Simulation summary

HSE06@PBE gives a (010)-oriented AlBN2 surface (Cm, no. 8) (8.2 Å slab) an electron affinity of 2.39 eV. revPBE+D3(BJ) predicts that the (110) surface of Rb2ClI (P4/mmm) (8.8 Å film) has an electron affinity of 0.79 eV. DFT-PBEsol gives the (100) surface of InAl2P3 (I-4m2) (7.9 Å film) an electron affinity of 4.33 eV. HSE03 gives a neutral missing Ga atom (v(Ga)) (site 3 of 3) in a sheet of GaTe (cell size N_atoms = 36) (remark: doubtful) an electron affinity of 4.95 eV. DFT (LDA) gives an ultrathin sheet of SnO (Pmn21, no. 31) (1 monolayer) an electron affinity of 3.27 eV. Experimentally, SnO (P4/nmm) has an electron affinity of 3.8 eV (printed film about 4 nm thick, UPS). DFT (LDA) predicts that an ultrathin sheet of ZrHfN2I2 (R3m, no. 160) (3 ML) (remark: doubtful) has an electron affinity of 4.37 eV. DFT-r2SCAN gives a (100)-oriented β-Ga2O3 surface (11.9 Å slab) an electron affinity of 4.46 eV. In experiments on it, the electron affinity is 4 eV (single crystal, (100) face, photoemission spectroscopy). DFT-r2SCAN predicts that a (010)-oriented HgCd5Se3Te3 surface (Cm, no. 8) (6.7 Å slab) has an electron affinity of 3.92 eV. DFT-r2SCAN gives the (100) surface of Al5P2As3 (I-4m2) (4.0 Å film) an electron affinity of 3.58 eV. DFT-r2SCAN gives the (001) surface of GeSiO4 (P2/c) (9.3 Å film) an electron affinity of 4.08 eV. DFT-PBEsol gives a (110)-oriented thortveitite-type Mg2As2O7 surface (15.3 Å slab) an electron affinity of 4.19 eV. HSE06@PBE predicts that the (100) face of stishovite (SiO2) (8.4 Å slab) has an electron affinity of 3.27 eV. As measured, SiO2 (amorphous) has an electron affinity of 0.9 eV (300 K, approximate).